Simulation summary

Within GW (G0W0 from PBE), rhombohedral AlH3 in No. 167 is found to have a calculated smallest direct gap of 4.785 eV. As measured, AlH3 (R-3c) has an optical gap of 3.72 eV (powder, UV-vis diffuse reflectance absorption edge).
wurtzite MgTe in No. 186 was studied in HSE06@PBE, where its calculated smallest direct gap equals 3.279 eV. In the lab, it shows a band gap of 3.49 eV (β, wurtzite, direct).
trigonal GaAlN2 in No. 156 (+3% biaxial strain parallel to (0001)) was studied in HSE06@PBE, where its calculated smallest direct gap equals 3.731 eV.
Within GLLB-SC, wurtzite ZnO (-1% biaxial strain parallel to (0001)) is found to have a calculated smallest direct gap of 2.313 eV. In experiments on unstrained ZnO (P63mc), the band gap is 3.37 eV (300 K).
Within HSE03, rhombohedral AlBN2 in No. 160 is found to have a calculated smallest direct gap of 5.049 eV.
Within r²SCAN, LaYO3 in P3m1 (at 1.5 GPa) is found to have a calculated smallest direct gap of 4.891 eV.
zinc-blende ZnTe (pressurized to 2 GPa) was studied in GW (G0W0 from PBE), where its calculated smallest direct gap equals 2.471 eV. Experiment gives ZnTe (cubic, F-43m) at ambient pressure a band gap of 2.26 eV (300 K).
B1 SrS was studied in B3LYP, where its calculated smallest direct gap equals 4.787 eV. Experimentally, it has a smallest direct gap of 4.83 eV (NaCl structure, 2 K, at X).
Within PBE0@PBE, PbFCl-type LaSF is found to have a calculated smallest direct gap of 3.165 eV. Experimentally, it has an optical gap of 2.8 eV (at an unstated temperature).
cubic TiNiSi in No. 216 (-1.2% strain applied along the [001] axis) was studied in GW (G0W0 from PBE), where its calculated smallest direct gap equals 2.083 eV.
Within PBE0, rutile GeO2 is found to have a calculated smallest direct gap of 4.336 eV. As measured, GeO2 (P42/mnm) has a band gap of 4.6 eV (rutile).
rhombohedral NaNCO in No. 160 (+1.5% (0001) biaxial strain, out-of-plane dimension fixed) was studied in PBE0@PBE, where its calculated smallest direct gap equals 6.847 eV.